Simulation summary

Crystal, Symmetry, Case, Theory, Remark, Result, experimental value
wurtzite CdSe, "P6₃mc, No. 186", -, LAK, -, volume 30 Å³ per atom, volume 28.05 Å³/atom (diffraction)
zinc-blende CdTe, -, -, DFT-PBEsol, -, lattice constant a 6.470 Å; density 5.887 g/cm³; mean distance to the nearest neighbour 2.801 Å; shortest distance from Te to its first shell of neighbours 2.801 Å; longest distance from Te to its first shell of neighbours 2.801 Å, "a = 6.477 Å (cubic), density 5.86 g/cm³ (cubic)"
ScAl₃, "Pm-3m, No. 221", cell parameters taken from RhAl₃, PET-OMat-S (machine-learned potential), -, shear modulus (Hill average) 105.1 GPa; Young's modulus (Hill average) 259.8 GPa; elastic constant C11 279.8 GPa; elastic constant C12 106.2 GPa; elastic constant C44 119.4 GPa; Poisson's ratio (Hill average) 0.236, "unstrained ScAl3 (L1_2, Pm-3m): shear modulus 68 GPa (298 K), Young's modulus 166 GPa (298 K), Poisson's ratio 0.22 (298 K)"
GaAl₂N₃, "I4/mmm, No. 139", under uniaxial strain of +2% in the [100] direction, DFT-PBE, doubtful, mean electron effective mass 0.35 electron masses, -
Heusler ScPd₂Al, -, -, DFT-PBEsol, -, elastic constant C44 58.05 GPa; Poisson's ratio (Hill average) 0.368; longitudinal speed of sound in a polycrystal 5.178 km/s; transverse speed of sound in a polycrystal 2.369 km/s; elastic Debye temperature 317.6 K, -
ordered Sc₀.₂₅In₀.₂₅Al₀.₅N, "P4mm, No. 99", cell parameters taken from ScGaAl₂N₄, DFT-PBEsol, -, calculated band gap 0.2 eV, -
PdB, "Pnma, No. 62", -, WC, -, density of states within about 0.2 eV of the Fermi level 0.379 states/eV per atom, -
2H-SnS₂, "P-3m1, No. 164", -, PBE+D3(BJ), -, shear modulus (Hill average) 23.23 GPa; Young's modulus (Hill average) 57.27 GPa; elastic constant C11 126.4 GPa; elastic constant C12 32.85 GPa; elastic constant C13 13.68 GPa, -
Au₂PdIn, "P3m1, No. 156", -, PET-OMAD-S (machine-learned potential), -, volume 18 Å³ per atom, -
InAuPdAg, "P3m1, No. 156", -, SevenNet-0 (machine-learned potential), -, formation energy -0.1 eV per atom, -
Zn₂HgSeTe₂, "I-4m2, No. 119", cell parameters taken from Cd₂HgSeTe₂, DFT-PBEsol, -, mean distance to the nearest neighbour 2.717 Å; mean distance from the Zn site to its 4 nearest neighbours 2.690 Å, -
cubic CsCaBr₃, -, -, PW91, -, formation energy -2.3 eV per atom, -